Calculated properties

Al3InN2As2 (P3m1), P3m1 order with 28% unlike pairs by revPBE+D3(BJ) → density of electronic states g(E) within roughly 0.4 eV on either side of the Fermi level 0.137 states/eV per atom
SrCaRu2O6 (I-42m) by WC → density of electronic states g(E) within roughly 0.2 eV on either side of the Fermi level 0.574 states/eV per atom, spin polarization near E_F -20.41 %, largest local magnetic moment (spin contribution) 0.827 Bohr magnetons
BaCaO2 (R-3m) by AM05 → density of electronic states g(E) within roughly 0.2 eV on either side of the Fermi level 0.363 states/eV per atom, average Fermi velocity 1.668 10⁵ m/s
InB2AlP4 (Amm2), +2% uniaxial strain along [001] by PET-MAD-S 1.6+D3(BJ) (machine-learned potential) → average volume per atom 17 A^3/atom
VW4Ge3Si7 (Cm), -2.4% biaxial strain in the (100) plane by PET-OMat-S (machine-learned potential) → average volume per atom 14 A^3/atom
diopside (CaMgSi2O6) (C2/c), -0.75% uniaxial strain along [010] by PET-OMat-S (machine-learned potential) → average volume per atom 11 A^3/atom; vs lab value: unstrained CaMgSi2O6 (C2/c): volume = 10.98 Å³/atom (diffraction)
La2HgSnO6 (R-3) by SevenNet-l3i5 (machine-learned potential) → bulk modulus 85 GPa
tungsten(IV) oxide (P4_2/mnm), on the lattice of CrO2 by PBEsol → density of electronic states g(E) within roughly 0.2 eV on either side of the Fermi level 0.534 states/eV per atom
rock-salt thallous iodide by PBE+SOC → polycrystalline shear modulus in the Voigt-Reuss-Hill approximation 5.92 GPa, modulus of elasticity (Hill average) 15.55 GPa, elastic modulus C11 32.21 GPa, elastic modulus C12 4.67 GPa, elastic modulus C44 3.09 GPa
ZrTi3Si3Ge (Pm) by PET-OMAD-S (machine-learned potential) → average volume per atom 16 A^3/atom
chromic oxide (R-3c) by SevenNet-l3i5 (machine-learned potential) → average volume per atom 10 A^3/atom; vs lab value: volume = 9.64 Å³/atom (diffraction)
Sn5S3Se7 (P3m1), -3% biaxial strain in the (0001) plane by r2SCAN+D3(BJ) → a-axis lattice constant 3.663 Å, lattice constant c 31.39 Å, mass per unit volume 5.657 g/cm³, avg. NN distance r_NN 2.630 Å, minimum distance from S to its nearest neighbors 2.573 Å, largest S–ligand distance in the first coordination shell 2.575 Å
Ba2LaAg5Te6 (C2/m) by HSE06@PBE → computed lowest direct bandgap 1.883 eV
AlSc3O6 (R3) by PBE → a-axis lattice constant 5.232 Å, lattice constant c 13.97 Å, mass per unit volume 3.878 g/cm³, avg. NN distance r_NN 1.991 Å, minimum distance from Sc to its nearest neighbors 2.043 Å, largest Sc–ligand distance in the first coordination shell 2.219 Å
NaInClI (R3m), at 2 GPa by PBE → a-axis lattice constant 4.306 Å, lattice constant c 22.65 Å, mass per unit volume 4.111 g/cm³, avg. NN distance r_NN 3.001 Å, average nearest-neighbor distance at the 6-coordinate In site 3.276 Å
HfZrS2Se2 (P3m1) by GLLB-SC → harmonic mean of the directional hole effective masses 0.396 m0